First-principles data

## cubic Sc4O3 [Pm-3m, cubic]
r2SCAN results
ρ_calc: 4.25 g/cc
decomposition energy (negative if stable): 98 meV per atom
energy of cohesion: 6.18 eV atom⁻¹
Fermi-level density of states: 0.60 per eV per atom

## (SF3)(BF4) [Cmc21]
HSE06 results
computed band gap: 7.75 eV

## monoclinic NaCaTi2W2Co4GeAs5 [Pm, monoclinic], (001) facet, NSP calculation
r2SCAN results
γ_surf: 0.99 J/m^2

## hexagonal Ba3AgHgSb3 [P-6, hexagonal]
r2SCAN results
ρ_calc: 6.26 g/cc
decomposition energy (negative if stable): 36 meV per atom
energy of cohesion: 3.10 eV atom⁻¹

## monoclinic ordered GeSe0.5S0.5 [P2_1/m, monoclinic], carriers: electrons
HSE06 with spin-orbit coupling where it matters, over all directions results
me*: 0.14 mₑ

## Rh2WO6 [Pbcn]
Meep, on r2SCAN+U with the gap of HSE06 results
wire-grid extinction ratio (ER) at λ = 365 nm: 27.6 dB
WGP transmission T (λ = 365 nm): 66 %

## rhombohedral CuS [R-3m, rhombohedral]
r2SCAN results
root-mean-square band velocity at EF: 4.14 10⁵ m/s
a-axis plasma frequency: 4.66 eV
plasma frequency along the b axis: 4.66 eV
unscreened plasma frequency along c: 2.52 eV

## orthorhombic ordered CdSe0.75S0.25 [Pmn2_1, orthorhombic]
HSEsol, of the electrons alone, at long wavelengths results
birefringence δ: 0.020
RI: 2.427
observed: CdSe0.75S0.25 (alloy, P63mc): refractive index = 2.38 (film, transmission)

## tetragonal Hf2TiGeO8 [I-4, tetragonal]
r2SCAN results
ρ_calc: 8.00 g/cc
decomposition energy (negative if stable): 2 meV per atom
energy of cohesion: 6.86 eV atom⁻¹

## hexagonal Ba6Lu2Ti4O17 [P6_3/mmc, hexagonal]
r2SCAN+U results
modulus of rigidity: 60 GPa
Young's modulus of elasticity: 154 GPa

## calcite LuBO3 [R-3c, rhombohedral]
HSE06 results
computed band gap: 7.00 eV

## La2Sc2O [P4/mmm]
r2SCAN results
imaginary part of the interband dielectric function averaged over 800–2500 nm: 32.9
average C_abs/V of a small sphere in water (λ = 700–1350 nm): 5.5 μm² per μm³
average C_abs/V of a small sphere in water (λ = 400–700 nm): 21.1 μm² per μm³